DFT results

Crystal & Symmetry & Functional & Remark & Result & observed \\
\hline
Fe$_2$NiRh & P4/mmm & DFT (r2SCAN) & - & max. atomic moment 3.26 μ_B; volume magnetization μ$_{0M}$ 1.86 T; unsigned degree of spin polarisation at E$_F$ 68 %; energy by which FM order is favored over the best competing order 53 meV per magnetic atom & - \\
Cs$_2$PtSb$_2$ & Cmcm & HSEsol & - & max. atomic moment 0.09 μ_B; volume magnetization μ$_{0M}$ 0.04 T & - \\
CoAlF₆ & #2 & r2SCAN+U & - & max. atomic moment 3.19 μ_B; volume magnetization μ$_{0M}$ 0.00 T; energy by which FM order is favored over the best competing order -2 meV per magnetic atom & - \\
BaFeCoGe$_2$ & P4/nmm & DFT (r2SCAN) & - & max. atomic moment 2.68 μ_B; volume magnetization μ$_{0M}$ 0.00 T; unsigned degree of spin polarisation at E$_F$ 0.0 %; energy by which FM order is favored over the best competing order -35 meV per magnetic atom & - \\
Mo$_{2}$RbBr$_{4}$Cl$_{3}$ & P2/c & r2SCAN+rVV10 & - & max. atomic moment 1.68 μ_B; volume magnetization μ$_{0M}$ 0.00 T & - \\
La$_2$CrMoO$_6$ & P2$_1$/c & DFT (r2SCAN) & - & max. atomic moment 2.28 μ_B; volume magnetization μ$_{0M}$ 0.00 T; energy by which FM order is favored over the best competing order -107 meV per magnetic atom & - \\
MnO & Pmn21 & r2SCAN+U & - & max. atomic moment 4.02 μ_B; volume magnetization μ$_{0M}$ 0.00 T; energy by which FM order is favored over the best competing order -127 meV per magnetic atom & MnO (rock-salt, Fm-3m): ordered moment 4.7 μB (for Mn) \\
MnTiO$_4$ & P$\bar{4}$2$_1$m & r2SCAN+U & - & max. atomic moment 2.58 μ_B; volume magnetization μ$_{0M}$ 0.00 T & - \\
SrMnNiP$_2$ & P4/nmm & DFT (r2SCAN) & - & max. atomic moment 3.58 μ_B; volume magnetization μ$_{0M}$ 0.00 T; unsigned degree of spin polarisation at E$_F$ 0.0 %; energy by which FM order is favored over the best competing order -455.7 meV per magnetic atom & - \\
Y2Mn3Ru & P63/mmc & DFT (r2SCAN) & - & max. atomic moment 3.70 μ_B; volume magnetization μ$_{0M}$ 0.00 T; unsigned degree of spin polarisation at E$_F$ 0.0 %; energy by which FM order is favored over the best competing order -231 meV per magnetic atom & - \\
NaSc2TaC2 & P63/mmc & DFT (r2SCAN) & - & max. atomic moment 0.08 μ_B; volume magnetization μ$_{0M}$ 0.07 T; unsigned degree of spin polarisation at E$_F$ 27 %; energy by which FM order is favored over the best competing order 2 meV per magnetic atom & - \\
CoScTe & Pnma & DFT (r2SCAN) & - & max. atomic moment 0.63 μ_B; volume magnetization μ$_{0M}$ 0.00 T; unsigned degree of spin polarisation at E$_F$ 0.0 %; energy by which FM order is favored over the best competing order -7.8 meV per magnetic atom & - \\
NbCoNi & Imma & DFT (r2SCAN) & - & max. atomic moment 1.60 μ_B; volume magnetization μ$_{0M}$ 0.71 T; unsigned degree of spin polarisation at E$_F$ 16 %; energy by which FM order is favored over the best competing order 11 meV per magnetic atom & - \\
K$_2$CuMnF$_6$ & P4/mbm & PBE+U & - & max. atomic moment 4.20 μ_B; volume magnetization μ$_{0M}$ 0.31 T; energy by which FM order is favored over the best competing order -62 meV per magnetic atom & - \\
Li3CrN2 & Ibam & DFT (r2SCAN) & - & max. atomic moment 1.19 μ_B; volume magnetization μ$_{0M}$ 0.00 T; unsigned degree of spin polarisation at E$_F$ 0.0 %; energy by which FM order is favored over the best competing order -104 meV per magnetic atom & - \\
Ca$_8$GeC & Fm$\bar{3}$m & DFT-PBE & - & max. atomic moment 0.21 μ_B; volume magnetization μ$_{0M}$ 0.09 T; unsigned degree of spin polarisation at E$_F$ 49 %; energy by which FM order is favored over the best competing order 12 meV per magnetic atom & - \\
Li$_2$VO$_3$ & C2/m & DFT (r2SCAN) & - & max. atomic moment 0.75 μ_B; volume magnetization μ$_{0M}$ 0.00 T; energy by which FM order is favored over the best competing order -17 meV per magnetic atom & - \\
CaVS2 & R-3m & DFT (r2SCAN) & - & max. atomic moment 2.38 μ_B; volume magnetization μ$_{0M}$ 0.00 T; energy by which FM order is favored over the best competing order -57 meV per magnetic atom & - \\
V$_2$N$_3$ & P$\bar{3}$m1 & DFT (r2SCAN) & the magnetic order is undecided & max. atomic moment 0.51 μ_B; volume magnetization μ$_{0M}$ 0.22 T; unsigned degree of spin polarisation at E$_F$ 100 %; energy by which FM order is favored over the best competing order 1 meV per magnetic atom & - \\
BaPbVI$_6$ & R3 & DFT-PBE & - & max. atomic moment 2.62 μ_B; volume magnetization μ$_{0M}$ 0.08 T; energy by which FM order is favored over the best competing order 0.0 meV per magnetic atom & - \\
Hf2VN3 & Immm & DFT (r2SCAN) & - & max. atomic moment 1.86 μ_B; volume magnetization μ$_{0M}$ 0.38 T; unsigned degree of spin polarisation at E$_F$ 38 %; energy by which FM order is favored over the best competing order 6 meV per magnetic atom & - \\
Ba8YNi & P-3m1 & DFT (r2SCAN) & - & max. atomic moment 0.11 μ_B; volume magnetization μ$_{0M}$ 0.00 T; unsigned degree of spin polarisation at E$_F$ 21 %; energy by which FM order is favored over the best competing order 56 meV per magnetic atom & - \\
KMn$_2$O$_4$ & Pm & r2SCAN+U & the magnetic order is undecided & max. atomic moment 3.37 μ_B; volume magnetization μ$_{0M}$ 0.86 T; energy by which FM order is favored over the best competing order 0.0 meV per magnetic atom & - \\
Fe2Co2Ga & R-3m & DFT (r2SCAN) & - & max. atomic moment 2.87 μ_B; volume magnetization μ$_{0M}$ 1.74 T; unsigned degree of spin polarisation at E$_F$ 39 %; energy by which FM order is favored over the best competing order 155 meV per magnetic atom & - \\
CrMnOsGa & F-43m & DFT (r2SCAN) & - & max. atomic moment 3.38 μ_B; volume magnetization μ$_{0M}$ 0.02 T; unsigned degree of spin polarisation at E$_F$ 79 %; energy by which FM order is favored over the best competing order -370 meV per magnetic atom & - \\
CoMnFeO$_4$ & Imma & r2SCAN+U & - & max. atomic moment 3.68 μ_B; volume magnetization μ$_{0M}$ 0.31 T; energy by which FM order is favored over the best competing order -169 meV per magnetic atom & - \\
CrN & R-3m & DFT-PBE & - & max. atomic moment 0.10 μ_B; volume magnetization μ$_{0M}$ 0.06 T; unsigned degree of spin polarisation at E$_F$ 4 %; energy by which FM order is favored over the best competing order 0.0 meV per magnetic atom & CrN (orthorhombic antiferromagnetic, Pnma): ordered moment 2.36 μB (for Cr, neutron diffraction) \\
AcMoO$_3$ & R$\bar{3}$c & DFT (r2SCAN) & - & max. atomic moment 1.46 μ_B; volume magnetization μ$_{0M}$ 0.00 T; energy by which FM order is favored over the best competing order -270 meV per magnetic atom & - \\
Ba$_3$LaCrTc$_3$O$_{12}$ & Pmm2 & r2SCAN+U & - & max. atomic moment 2.33 μ_B; volume magnetization μ$_{0M}$ 0.00 T & - \\
Fe$_3$O$_2$(SO$_4$)$_2$ & P$\bar{1}$ & DFT (r2SCAN) & - & max. atomic moment 3.80 μ_B; volume magnetization μ$_{0M}$ 0.27 T; unsigned degree of spin polarisation at E$_F$ 100 %; energy by which FM order is favored over the best competing order -149 meV per magnetic atom & - \\
CeAgSb2 & P4/nmm & DFT-PBE & - & max. atomic moment 0.72 μ_B; volume magnetization μ$_{0M}$ 0.00 T; unsigned degree of spin polarisation at E$_F$ 0.0 %; energy by which FM order is favored over the best competing order -3 meV per magnetic atom & ordered moment 0.33 μB (tetragonal ZrCuSi2 type, for Ce, neutron powder diffraction), saturation moment per atom 0.1 μB (tetragonal ZrCuSi2 type, single crystal, 2 K, SQUID magnetometry) \\
Cs$_2$FeF$_6$ & I4/mmm & hybrid DFT (HSE06) & - & max. atomic moment 3.23 μ_B; volume magnetization μ$_{0M}$ 0.25 T; energy by which FM order is favored over the best competing order 0.0 meV per magnetic atom & - \\